Simulation summary

[DFT-PBE] Pb8S6SeTe (R-3m), -1.5% uniaxial strain along [0001]: average volume per atom = 28.3 A^3/atom
[DFT-r2SCAN] In2PN (R3m): average volume per atom = 20.4 A^3/atom
[DFT-PBEsol] TaNb5N6 (Imm2, no. 44), uniaxially strained by -2% along [001]: average volume per atom = 10.5 A^3/atom
[PET-MAD-S 1.6 (machine-learned potential)] CdO (Fm-3m, no. 225), under an applied pressure of 4 GPa: average volume per atom = 12.7 A^3/atom; vs lab value: CdO (Fm-3m) at ambient pressure: volume = 12.95 Å³/atom (diffraction)
[CHGNet 0.3.0 (machine-learned potential)] TiNbVN3 (P3m1, no. 156), biaxially strained by -0.8% in the (11-20) plane: average volume per atom = 9.8 A^3/atom
[SevenNet-0 (machine-learned potential)] Hf2Zr4CO5 (P3m1, no. 156): average volume per atom = 12.4 A^3/atom
[DFT-PBE] Ni2Cu9In9 (P2/m): average volume per atom = 17.0 A^3/atom
[PBE+D3(BJ)] WNb3S7Se (P3m1), +0.5% biaxial strain in the (0001) plane: average volume per atom = 18.8 A^3/atom